{"compound": "ZnHgV2O7", "space_group": "C2/m", "system": "C2 order with 67% unlike pairs", "method": "DFT (PBEsol)", "average volume per atom [A^3/atom]": 13.2}
{"compound": "trigonal Y₂Pt₃PdAl₂", "space_group": "P3m1, no. 156", "system": "-0.5% uniaxial strain parallel to [0001]", "method": "DFT (PBEsol)", "average volume per atom [A^3/atom]": 18.2}
{"compound": "tetragonal CsRbRuCl₄Br₂", "space_group": "I-4m2, no. 119", "method": "PET-OMat-S (machine-learned potential)", "average volume per atom [A^3/atom]": 32.5}
{"compound": "triclinic Cu₂InAlS₂Se₂", "space_group": "P1, no. 1", "system": "at 4.5 gigapascals", "method": "PET-OMAD-S+D3(BJ) (machine-learned potential)", "average volume per atom [A^3/atom]": 19.3}
{"compound": "rhombohedral Y₂ScAlO₆", "space_group": "R-3, no. 148", "system": "-1.6% uniaxial strain parallel to [0001]", "method": "SevenNet-l3i5 (machine-learned potential)", "average volume per atom [A^3/atom]": 11.5}
{"compound": "alpha-NO₂", "method": "rev-vdW-DF2", "average volume per atom [A^3/atom]": 12.8, "lab value": "volume = 12.94 Å³/atom (100 K, diffraction)"}
{"compound": "monoclinic Ti₄CoNi₃", "space_group": "Cm, no. 8", "system": "Cm-type order, 25% pairs of dissimilar atoms", "method": "r2SCAN meta-GGA", "average volume per atom [A^3/atom]": 13.3}
{"compound": "stannite Cu₂CdGeTe₄", "system": "-1.2% (001) biaxial strain", "method": "DFT-LDA", "average volume per atom [A^3/atom]": 27.0}
{"compound": "Ca3SiO", "space_group": "Pnma", "system": "+0.5% biaxial strain in the (010) plane", "method": "N12", "remark": "doubtful", "average volume per atom [A^3/atom]": 19.8, "lab value": "unstrained Ca3SiO (Pnma): volume = 20.98 Å³/atom (diffraction)"}
{"compound": "WS3", "space_group": "Pm-3m", "system": "+1% uniaxial strain along [111]", "method": "DFT-LDA", "remark": "doubtful: the k-mesh, or the interpolation on it, may be too coarse", "average volume per atom [A^3/atom]": 24.5}
{"compound": "tetragonal BaBiSe₂F", "space_group": "P4/nmm, no. 129", "method": "HSE06 hybrid DFT", "average volume per atom [A^3/atom]": 27.2}
{"compound": "orthorhombic YCd₃", "space_group": "Cmcm, no. 63", "system": "at 2 gigapascals", "method": "DFT-LDA", "average volume per atom [A^3/atom]": 22.1, "lab value": "YCd3 (Cmcm) at ambient pressure: volume = 23.13 Å³/atom (diffraction)"}
{"compound": "ScHfTaO6", "space_group": "P-31c", "method": "r2SCAN meta-GGA", "average volume per atom [A^3/atom]": 12.1}
{"compound": "cubic LiZrPtGa", "space_group": "F-43m, no. 216", "method": "HSE06 hybrid DFT", "average volume per atom [A^3/atom]": 15.6}
{"compound": "monoclinic Y₆Te₂S", "space_group": "C2/m, no. 12", "method": "r2SCAN meta-GGA", "remark": "doubtful: the cell's symmetry or starting geometry may have kept it from a lower structure", "average volume per atom [A^3/atom]": 30.4}
{"compound": "orthorhombic PtNi", "space_group": "Pmmn, no. 59", "method": "r2SCAN meta-GGA", "average volume per atom [A^3/atom]": 13.2}